Formula, Space group, Case, Functional, Remark, Result, observed
Al3As2Sb, #156, -, PBEsol, doubtful, electron effective mass m* 0.10 m0, -
SiGe, Pmm2, -, PBE, -, volume per atom 22 Å3/atom, -
lithium zinc phosphide, #216, "[110] axis strained by +2.25%, remaining dimensions unchanged", PBEsol, without LO-TO splitting, top zone-centre optical mode 371 cm⁻¹, unstrained LiZnP (F-43m): highest zone-centre phonon = 363 cm⁻¹ (Raman scattering)
α-quartz silicon dioxide, #152, "-1.5% (0001) biaxial strain, out-of-plane dimension fixed", r2SCAN+rVV10, doubtful, harmonic mean of the directional hole effective masses 3.304 m0, -
wurtzite InP, P63mc, -, revPBE, -, electron effective mass m* 0.04 m0, "InP (P63mc): electron mass = 0.078 m_e (nanostructure, along c, magneto-photoluminescence up to 29 T)"
LaRu2P2, #139, "+2.4% (110) biaxial strain, out-of-plane dimension fixed", PBE, -, theoretical band-gap energy 0.0 eV, "unstrained LaRu2P2 (I4/mmm): band gap = 0 eV (a metal, no gap)"
ordered Sn0.25Ge0.75O2, #12, uniaxial strain ∥ [001]: -1%, PET-OMat-S+D3(BJ) (machine-learned potential), -, E(ε) − E(0) 0.553 meV atom⁻¹; uniaxial normal stress (compression negative) -1.506 GPa, -
PtFeCo3Ni3, P4mm, -, PBE, -, calculated density 10.70 g/cm^3; average nearest-neighbour interatomic distance 2.516 angstrom; length of lattice vector a 3.598 angstrom; unit cell dimension c 7.239 angstrom; mean distance d_avg of the 12 nearest atoms from the Pt site 2.577 angstrom, -
PtPdGeSi, #6, uniaxial strain ∥ [100]: +2.4%, r2SCAN, -, longest Ge–X distance (X = first-shell neighbor) 2.962 angstrom; mean lateral strain ε_lat -0.834 %, -
CdMnTe2, #160, -, PBE, not the ground state, bulk modulus B_0 37 GPa, "Cd0.5Mn0.5Te (alloy, zincblende, F-43m): bulk modulus = 40 GPa (ultrasonic)"
ordered Mg0.625Cd0.375S, #16, -, PET-MAD-S 1.6 (machine-learned potential), -, ΔH_f -1.4 eV/atom, -
PbGe2SiO8, #156, -, SevenNet-0 (machine-learned potential), -, ΔH_f -1.6 eV/atom, -